First-principles data

Task: estimate the DFT-PBEsol result for wurtzite indium bismuthide.
Answer: average DOS within approximately ±0.4 eV of the Fermi level 0.110 states/eV per atom

Q: What does DFT (r2SCAN) give for Ti2NbAl3 (Cmmm, #65)?
A: The a-axis length is 3.981 Å, the lattice constant b is 11.97 Å and the cell length c is 4.082 Å.

Task: estimate the LDA+U result for Ag2MnCr2S6 (C2/m, #12).
Answer: maximum local spin moment 3.625 μB

Task: estimate the TM result for a neutral C interstitial in TiMo6Al (C2/m) (24-atom cell).
Answer: average DOS within approximately ±0.4 eV of the Fermi level 0.651 states/eV per atom

Task: estimate the v2-sregTM result for a neutral S vacancy defect in Sc2CS (R-3m, #166) (simulation box of 28 atoms).
Answer: average DOS within approximately ±0.4 eV of the Fermi level 0.209 states/eV per atom

Task: estimate the DFT (r2SCAN) result for the (010) surface plane of CdZn4S2Te3 (Cm, #8) (thickness t = 4.2 Å).
Answer: E_vac − E_CBM 2.97 eV

Q: What does hybrid DFT (HSE06) give for Na2PdH6 (Fm-3m, #225)?
A: The a-axis length is 7.310 Å, the ρ is 2.694 g/cm^3, the ⟨d_NN⟩ is 1.835 Å and the smallest interatomic separation is 1.619 Å.

Task: estimate the DFT (r2SCAN) result for C-site As (site 1 of 3) in Si4C3Ge (Pmn21, #31) (sublattice concentration 1/12).
Answer: substitution energy 2.66 eV

Task: estimate the hybrid DFT (HSE06) result for Sr2ZrTiO6 (C2/m, #12).
Answer: calculated width of the largest electronic gap close to E_F 4.165 eV and calculated energy gap between occupied and unoccupied states 4.165 eV

Task: estimate the DFT-PBEsol result for Na-site Cd (site 1 of 2) in KNa2SbCl6 (R3, #146) (sublattice concentration 1/8).
Answer: net spin magnetisation per cell 1 μB and maximum local spin moment 0.125 μB

Task: estimate the HSEsol result for the (100) surface plane of CdZn4S5 (Imm2, #44) (thickness t = 5.8 Å).
Answer: calculated electronic band gap 3.26 eV
When CdZn4S5 (alloy, F-43m) is measured, the band gap is 3.25 eV (film, 190 nm, optical absorption).

Task: estimate the PET-OMAD-S (machine-learned potential) result for S-site Cl (site 2 of 2) in Y6SbP2S3 (P-1, #2) (sublattice concentration 1/9).
Answer: substitution energy 1.13 eV